Calculated properties

[HSE06] CuPtZr4 in I422, tetragonal: computed bandgap = 0.00 eV
[MS-PBEl] Co8Fe4Ge3Si in Pm-3m, cubic (remark: doubtful): DOS spin polarization near EF = -23.12 %
[r2SCAN] Ga5Mg in C2/m, monoclinic: density of electronic states g(E) within roughly 0.4 eV on either side of the Fermi level = 0.346 states/eV per atom
[PBEsol] HfNi4P2 in P42/mnm, neutral P vacancy, 28-atom cell: density of electronic states g(E) within roughly 0.4 eV on either side of the Fermi level = 0.711 states/eV per atom
[r2SCAN+SOC] Se5TeY5 in P-1, triclinic, neutral Kr at an interstitial site, 33-site supercell, all Δμ = 0 relative to the elemental phases (remark: doubtful: it includes the strain energy of another functional's geometry): ΔEf = 2.36 eV
[PET-MAD-S 1.6+D3(BJ) (machine-learned potential)] copper aluminum diselenide in C2, monoclinic: GH = 19.10 GPa, Hill-averaged Young's modulus = 47.87 GPa, Voigt-Reuss-Hill Poisson ratio ν_VRH = 0.253
[MS-B86bl] AlCTi2 MAX phase, W substitutional on Ti, site fraction 1/16 (remark: doubtful: it includes the strain energy of another functional's geometry): substitution energy = 0.79 eV
[r2SCAN] ScHf2Zn9 in C2/m, (100) surface, 12.5 Å film: average distance from each atom to its closest neighbor = 2.591 Å, height difference between the highest and lowest nuclei in the film = 11.15 Å, shortest interatomic distance d_min = 2.399 Å
[PBEsol] HfV3Ga2N2 in P3m1, C substituting for N (next to 3 Hf and 3 V), 1 in 8: density of electronic states g(E) within roughly 0.4 eV on either side of the Fermi level = 0.661 states/eV per atom, DOS spin polarization near EF = 1.63 %, largest on-site spin moment = 0.211 μB
[HSE06+D3(BJ)] ReCl2Br2 in Immm, S substituting for Cl, 1 in 12: computed largest Eg near the Fermi energy = 0.944 eV, computed energy separation between the highest filled and lowest empty states = 0.944 eV, total spin moment per cell = 1 μB, largest on-site spin moment = 1.379 μB
[r2SCAN+D3(BJ)-ATM] chalcopyrite copper gallium telluride, As substitutional on Cu, site fraction 1/8: substitution energy = 2.19 eV
[PET-OMAD-S (machine-learned potential)] Cu2HfP2 (0001) surface in P-3m1, trigonal, d_slab = 12.1 Å: specific surface energy = 0.80 J m-2
[r2SCAN] TiW in Pmmn, orthorhombic, neutral W monovacancy (next to 8 Ti and 6 W), 32-site supercell: density of electronic states g(E) within roughly 0.4 eV on either side of the Fermi level = 1.253 states/eV per atom
[PBEsol] C2Ge2Si7Sn in Cm, monoclinic: average distance from Ge to its 4 nearest neighbors = 2.374 Å, average distance from C to its 4 nearest neighbors = 1.986 Å
[r2SCAN] HfNb2VO8 in Cmmm: a-axis lattice constant = 6.676 Å, lattice constant b = 6.774 Å, c = 6.161 Å
[HSE06] O8Pd3Zn2 (100) surface in C2/m, monoclinic, d_slab = 9.4 Å: computed bandgap = 3.03 eV
[PBEsol] Cd2STe5Zn4 in P1, triclinic, Li substitutional on Zn (site 2 of 4), site fraction 1/8: substitution energy = -0.11 eV
[HSE06] Ba2Mg2Sb3 in P-1, triclinic, neutral H at an interstitial site, 28-site supercell: computed largest Eg near the Fermi energy = 0.356 eV, computed energy separation between the highest filled and lowest empty states = 0.356 eV, total spin moment per cell = 1 μB, largest on-site spin moment = 0.170 μB
[HSE06] Cd3Hg2Te5 in Imm2, (100) surface, 4.6 Å film: valence band maximum below the vacuum level = 5.68 eV
[r2SCAN] AgCa4Pd3 in Pmm2, orthorhombic: volume = 24.1 Å³ per atom
[r2SCAN] Co2FeMnNi4 in P4/mmm, tetragonal, Ru substitutional on Co (next to 4 Mn and 8 Ni), site fraction 1/8: substitution energy = 0.44 eV
[PBEsol] tin ditelluride in Pa-3, cubic, I substitutional on Te, site fraction 1/16 (remark: doubtful: the average over energy may be far from the value at the Fermi level itself, and can even change the other way): density of electronic states g(E) within roughly 0.4 eV on either side of the Fermi level = 0.296 states/eV per atom
[HSE06] trirutile-type Bi2MgO6, Au substitutional on Bi, site fraction 1/8: computed largest Eg near the Fermi energy = 1.496 eV, computed energy separation between the highest filled and lowest empty states = 1.496 eV; vs experimental value: undoped Bi2MgO6 (P42/mnm): band gap 1.8 eV (powder, optical band gap)
[SevenNet-l3i5 (machine-learned potential)] Y3CuO6 in P-1: minimum optical phonon frequency ω_min at the Γ point (imaginary modes negative) = 102.9 1/cm